1. 1T-PtS₂, Ru substitutional on Pt (Ru_Pt), substituted fraction x = 1/9: HISS (remark: doubtful: the moment doesn't fit the electron count, so bands are partly filled on this k-mesh) calculated widest gap near the Fermi level 0.736 eV, calculated gap between filled and empty levels 0.000 eV, net spin moment of the cell 1 μB, largest spin moment on one atom 0.749 μB [observed: undoped PtS2 (P-3m1): band gap = 0.95 eV]
2. titanium aluminum carbide Ti₃AlC [R-3m], Ni substitutional on Al (Ni_Al), substituted fraction x = 1/7: DFT-PBEsol substitution energy 0.91 eV
3. Li2O [Pnma], Ir substituting for Li (4-fold site), 1 in 32: DFT-r2SCAN (remark: doubtful) calculated widest gap near the Fermi level 2.434 eV [observed: undoped Li2O (Fm-3m): band gap = 8.0 eV]
4. Bi₂SO₆ [C2/c]: DFT-r2SCAN hole mass (harmonic mean over directions) 1.349 m_e
5. monoclinic InVO4 [C2/m], S substituting for O (site 1 of 5), 1 in 32: DFT-HSE06 substitution energy 3.22 eV
6. In₃Al₂N₂P₃ [Imm2], (010) facet, 5.8-Å-thick slab: DFT-PBEsol electron affinity 4.59 eV
7. rubidium potassium lanthanum iodide RbK₂LaI₆ [R3], neutral K vacancy (V_K) (site 2 of 2), 30-atom simulation cell: DFT-r2SCAN mean outward shift of the defect site's first shell of neighbours 0.067 Å, largest shift of a host atom 0.162 Å
8. Ca2SCl2 [R-3m], sheet, 2 layers: r2SCAN+D4 ionization potential 7.37 eV